DFT-r2SCAN run on La8PtGe5 in I-4 finished: electric field gradient Vzz at Pt = -59.9 ×10²¹ V/m², EFG asymmetry parameter η at the Pt site = 0.00
r²SCAN with spin–orbit coupling run on Hf6FeIn2 in P-62m finished: magnetocrystalline anisotropy coefficient = 0.56 MJ/m³, magnetic anisotropy energy (MAE) = 0.66 meV per magnetic atom
DFT-r2SCAN run on Rb2KNp2O7 in P21 finished: volume = 17 A^3/atom
DFT-r2SCAN run on Ti2IrCu in P4/mmm finished: electric field gradient Vzz at Ir = 5.93 ×10²¹ V/m², EFG asymmetry parameter η at the Ir site = 0.00
DFT-r2SCAN run on RbZn2(BO3)Cl2 in R32, at 300 K finished: % of heat-carrying phonon scattering from 4ph processes = 16, percentage contribution of tunneling to thermal conductivity = 13
r²SCAN with spin–orbit coupling run on CrNiPt2 in I4/mmm finished: magnetocrystalline anisotropy coefficient = 0.27 MJ/m³, magnetic anisotropy energy (MAE) = 0.046 meV per magnetic atom
DFT-r2SCAN run on V2CrRh in P4/mmm finished: Dsw = 3070 meV Å², exchange stiffness constant Aex = 24 pJ/m
HSE06 with spin–orbit coupling run on Nb2FePtSn2 in I-42d, electron carriers finished: maximum S²σ/τ at 300 K = 8.0 ×10¹⁰ W/(m K² s), maximum S²σ/τ at 600 K = 19 ×10¹⁰ W/(m K² s), maximum S²σ/τ at 900 K = 32 ×10¹⁰ W/(m K² s)
G0W0 from HSE06 run on BaCuSeF in P4/nmm, r2SCAN-optimized structure finished: calculated minimum vertical gap between the valence and conduction bands = 3.29 eV; vs lab value: band gap = 3.0 eV (optical measurement)
r²SCAN with spin–orbit coupling run on MgFeCo in Imma finished: orbital magnetic moment of iron with spins along the a axis = 0.060 μB, orbital magnetic moment of iron with spins along c = 0.059 μB
DFT-r2SCAN run on Sr4RhGa in C2/c finished: EFG asymmetry parameter η at the Rh site = 0.06
r²SCAN with HSE06 band edges run on LaSb3O9 in Cmcm, La-site vacancy finished: number of unpaired electrons in the +3 charge state = 2
r²SCAN with spin–orbit coupling run on CoPt12Ga3 in P4/mmm finished: magnetocrystalline anisotropy coefficient = 0.25 MJ/m³, magnetic anisotropy energy (MAE) = 0.37 meV per magnetic atom
r²SCAN+U+rVV10 run on Cs2Hg2NiBr8 in C2/m finished: hull distance = 49 meV per atom, calculated density = 5.26 g/cm^3, formation energy E_f calculated with spin–orbit coupling (SOC) = -1.019 eV per atom
r²SCAN+rVV10 run on PuCl2F in R3m finished: absolute energy difference between the majority- and minority-spin VBMs = 2.30 eV
r²SCAN+rVV10 run on SrBi2Ta2O9(100) (Cmc21) covered by Hf3Ge(100) (P42/n) finished: dipole-induced potential shift at the interface = 1.10 eV
DFT-r2SCAN run on CaMg(AsO4)F in C2/c finished: Fröhlich α (holes) = 9.64
HSE06 with spin–orbit coupling run on AuInS2 in P63/mmc finished: intrinsic S at 900 K = -442 uV/K
r²SCAN+rVV10 with HSE06 band edges run on CaAgAs(10-10) (P-62m)/CdS(0001)A (P63mc) heterostructure finished: band offset VBM(CaAgAs) − VBM(CdS) = 2.14 eV, band offset CBM(CaAgAs) − CBM(CdS) = 0.01 eV
DFT-r2SCAN run on Pd3Ag6Au2 in P-1, 197Au Mössbauer effect finished: gold quadrupole splitting Δ = -0.33 mm/s, electric field gradient Vzz at Au = -2.84 ×10²¹ V/m², EFG asymmetry parameter η at the Au site = 0.72
DFT-r2SCAN run on La6RuIr in R-3, 193Ir Mössbauer effect finished: iridium quadrupole splitting Δ = 0.10 mm/s, electric field gradient Vzz at Ir = 0.64 ×10²¹ V/m², EFG asymmetry parameter η at the Ir site = 0.00
r²SCAN with HSE06 band edges run on Ca2Ta2O7 in C2/m, substitutional W on the Ta site (remark: further charges may be stable) finished: (+1/0) donor level above the valence band = 4.29 eV, (+1/0) donor level below the conduction band = 1.96 eV, (0/-1) acceptor level above the valence band = 5.28 eV, (0/-1) acceptor level below the conduction band = 0.97 eV, (-1/-2) double acceptor level above the valence band = 5.76 eV, (-1/-2) double acceptor level below the conduction band = 0.49 eV
r²SCAN with spin–orbit coupling run on MoCr2Pt9 in P4/mmm finished: orbital magnetic moment of molybdenum with spins along c = 0.012 μB, orbital magnetic moment of molybdenum with spins along the a axis = 0.013 μB
HSE06 with spin–orbit coupling run on Sr2CaTe3 in P-3m1 finished: intrinsic Seebeck coefficient along the a axis at 900 K = -322 uV/K, intrinsic Seebeck coefficient along the c axis at 900 K = -332 uV/K
DFT-r2SCAN run on Ti4CuAuN2 in P-6m2 finished: electric field gradient Vzz at Au = -34.6 ×10²¹ V/m², EFG asymmetry parameter η at the Au site = 0.00
DFT-HSE06 run on CdSO4·H2O in P21/c, H-site vacancy, 4e Wyckoff site, (x, y, z) = (0.43, 0.07, 0.3) finished: (+1/0) donor level above the valence band = 1.17 eV, (+1/0) donor level below the conduction band = 4.46 eV, (0/-1) acceptor level above the valence band = 1.58 eV, (0/-1) acceptor level below the conduction band = 4.04 eV
r²SCAN with spin–orbit coupling run on YNi4Pt8 in I4/mmm finished: orbital magnetic moment of yttrium with spins along c = -0.008 μB, orbital magnetic moment of nickel with spins along c = -0.014 μB, orbital magnetic moment of yttrium with spins along the a axis = -0.005 μB, orbital magnetic moment of nickel with spins along the a axis = 0.014 μB
HSE06 with spin–orbit coupling run on FeAl3 in P42/mnm, electrons finished: Seebeck coefficient at 600 K and a carrier concentration of 1e+18 cm⁻³ = -543 uV/K, Seebeck coefficient at 600 K and a carrier concentration of 1e+19 cm⁻³ = -453 uV/K, Seebeck coefficient at 600 K and a carrier concentration of 1e+20 cm⁻³ = -265 uV/K, Seebeck coefficient at 600 K and a carrier concentration of 1e+21 cm⁻³ = -123 uV/K
HSE06 with spin–orbit coupling run on Ba3CaBi2O9 in P-3m1 finished: intrinsic Seebeck coefficient along the a axis at 900 K = -616 uV/K, intrinsic Seebeck coefficient along the c axis at 900 K = -607 uV/K
DFT-r2SCAN run on GdCo5 in P6/mmm finished: electronic DOS at the Fermi energy = 0.86 per eV per atom
DFT-r2SCAN run on Ba6Ag2O in Pc finished: magnetic moment = 0.0 Bohr magnetons per atom
r²SCAN+rVV10 run on KLaHgBr6 in P-31c finished: electric field gradient Vzz at Hg = -1.69 ×10²¹ V/m², EFG asymmetry parameter η at the Hg site = 0.00, Hg quadrupolar coupling constant CQ (absolute value) = 15.8 MHz, highest-frequency Hg NQR line = 7.89 MHz